Task: estimate the optPBE-vdW result for TaPd2 (Immm) (+1.2% biaxial strain in the (001) plane) (remark: doubtful: the average over energy may be far from the value at the Fermi level itself, and can even change the other way).
Answer: N(E) within ~0.2 eV of E_F 0.617 states/eV per atom

Q: What does HSE06 give for CuAgCl2 (P-4m2)?
A: The theoretical band-gap energy is 1.98 eV.

Q: What does LDA give for Mn3Zn2Al (Cmmm)?
A: The N(E) within ~0.2 eV of E_F is 0.704 states/eV per atom, the spin polarization near E_F is -33.94 % and the maximum site-projected spin moment is 2.685 μ_B.

Q: What does r2SCAN give for Mg3Ti2Ru (P4/mmm) (lattice fixed to that of Mg3Sc2Ru)?
A: The mean nearest-neighbor separation is 2.934 Å and the mean bond length between the Ti site and its 13 nearest neighbours is 3.012 Å.

Task: estimate the HISS result for Ti2WB6 (R-3m).
Answer: theoretical band-gap energy 0.00 eV

Q: What does PET-OMat-S (machine-learned potential) give for BaCaMg (I4mm) (-1% biaxial strain in the (110) plane)?
A: The softest optical mode frequency at q = 0 (negative if unstable) is 83.55 cm^-1.

Task: estimate the rVV10 result for Cu2TiBr6 (R-3).
Answer: theoretical band-gap energy 0.57 eV

Task: estimate the WC result for AlB2 (P6/mmm).
Answer: theoretical band-gap energy 0.00 eV

Task: estimate the GFN1-xTB (tight binding) result for SnSi5 (I-4m2) (+1.5% [001] uniaxial strain).
Answer: V/N 23.5 Å³ per atom

Task: estimate the WC result for CdZn4S4Se (I-4m2).
Answer: theoretical direct gap E_g,dir 1.421 eV

Task: estimate the SevenNet-l3i5 (machine-learned potential) result for Hf2TaRu (P4/mmm) (remark: without LO-TO splitting).
Answer: highest Γ-point phonon frequency 159 cm^-1

Task: estimate the r2SCAN result for Cd2MgSe2Te (P3m1).
Answer: V/N 30.3 Å³ per atom

Task: estimate the SCAN+rVV10 result for RbAgSeTe2 (C2/c).
Answer: theoretical band-gap energy 0.00 eV

Task: estimate the PBEsol result for HfPt3 (Pm-3m) (lattice fixed to that of TiPt3).
Answer: dimensionless electron–phonon coupling λ_el-ph 0.025 and electron mean free path at 300 K 157.2 nm

Q: What does PET-OMat-S (machine-learned potential) give for Rb2HgGeSe4 (I-42m) (-1.5% (100) biaxial strain)?
A: The V/N is 31.0 Å³ per atom.

Q: What does r2SCAN+SOC give for Rb2LiBi (Cmcm) (+1% (001) biaxial strain)?
A: The ΔE vs. the undeformed cell is 0.590 meV/atom and the average in-plane stress (tensile positive) is 0.224 GPa.

Task: estimate the PBEsol result for LuF3 (P-3m1).
Answer: ε(0) 11.2
When LuF3 (Pnma) is measured, the static permittivity is 16.11 (along c, 295 K, polarized infrared reflectance).

Q: What does LDA give for SrCa2SSe2 (Immm) (-2.4% biaxial strain in the (001) plane)?
A: The theoretical direct gap E_g,dir is 2.402 eV.

Q: What does LAK give for MgLa2SiO6 (R-3)?
A: The theoretical band-gap energy is 4.64 eV.

Task: estimate the MEAM (force field) result for CoPt3 (C2/m) (+1.2% (001) biaxial strain).
Answer: softest optical mode frequency at q = 0 (negative if unstable) 96.03 cm^-1

Q: What does r2SCAN give for Ta3W (P2/m)?
A: The N(E) within ~0.2 eV of E_F is 0.959 states/eV per atom, the average band velocity magnitude at E_F is 4.983 10⁵ m/s, the intraband plasma frequency ω_p (isotropic average) is 7.370 eV and the direction-averaged ρλ is 5.894 10⁻¹⁶ Ω m².

Q: What does rev-vdW-DF2 give for RhPt2Zn (I-4m2)?
A: The E_form is -0.22 eV/atom.

Q: What does PBEsol give for Ba2MgIn3 (Cm)?
A: The E_form is -0.45 eV/atom.

Task: estimate the r2SCAN+SOC result for W2RhC (P63/mmc).
Answer: V/N 13.0 Å³ per atom

Task: estimate the PBEsol result for VPt (Cmmm).
Answer: density 14.69 g/cm3, mean nearest-neighbor separation 2.534 Å, cell parameter a 6.225 Å, b 6.620 Å, lattice parameter c 2.700 Å and mean bond length between the Pt site and its 13 nearest neighbours 2.763 Å

Q: What does PBEsol give for CrSbF6 (R-3) (shear strain of +1.5% between the [1-100] and [0001] directions)?
A: The net spin moment is 0.38 μB/atom.

Task: estimate the r2SCAN+SOC result for Rb3Na3As2 (R-3m).
Answer: electron band mass 0.12 m_e

Task: estimate the MACE-MPA-0 (machine-learned potential) result for Ge6STe5 (P-3m1).
Answer: arithmetic mean of the Voigt and Reuss shear moduli 31.42 GPa, polycrystalline Young's modulus (Hill) 78.24 GPa, stiffness matrix element C11 90.98 GPa, stiffness matrix element C12 25.76 GPa, stiffness matrix element C13 38.74 GPa and stiffness matrix element C33 72.07 GPa

Task: estimate the PET-OMat-S+D3(BJ) (machine-learned potential) result for Li3SbS4 (I-42m).
Answer: E_form -0.96 eV/atom

Task: estimate the r2SCAN result for AgAu2InSb2 (P-4m2).
Answer: V/N 23.8 Å³ per atom

Task: estimate the rev-vdW-DF2 result for K2TaBiO6 (Fm-3m).
Answer: E_form -2.07 eV/atom

Task: estimate the rVV10 result for Ti3S2Se4 (P3m1).
Answer: V/N 21.6 Å³ per atom